With MACE-MPA-0+D3(BJ) (machine-learned potential), we obtain for Ba3ZrTi2O9 (Cmmm, #65) (+3% [100] uniaxial strain) a volume of 14 Å³/atom.
With PET-OMat-S (machine-learned potential), we obtain for GeSi2N4 (Pm) (+1% uniaxial strain along [010]) an energy relative to the unstrained cell of 1.478 meV/atom and a uniaxial stress, positive in tension of 4.171 GPa.
Calculations on ordered AlSe0.5S0.5 (P-6m2, #187) with PET-OMat-S+D3(BJ) (machine-learned potential) yield a lowest optical phonon at the zone centre (negative if imaginary) of 26.47 cm⁻¹.
With PBEsol, we obtain for LiBaAs (P-6m2) (-2.4% biaxial strain in the (0001) plane) (remark: without LO-TO splitting) a highest zone-center phonon frequency of 397 cm-1.
Calculations on Sb4S3Te3 (C2/m) (at 1 GPa) with PET-OMat-S+D3(BJ) (machine-learned potential) yield a volume of 28 Å³/atom.
Calculations on ordered Hf0.5Ti0.5O2 (P21212, #18) ((001) in-plane biaxial strain of -3%) with PBE (remark: doubtful) yield an energy relative to the unstrained cell of 21.71 meV/atom.
Calculations on a free-standing 2D crystal of SnSSe with PBE yield a hole mass (harmonic mean over directions) of 0.365 m_e.
With HSE06, we obtain for indium gallium zinc oxide (R3m, #160) a calculated smallest direct gap of 2.966 eV. When InGaZnO4 (R-3m) is measured, the band gap is 3.27 eV (powder, optical gap).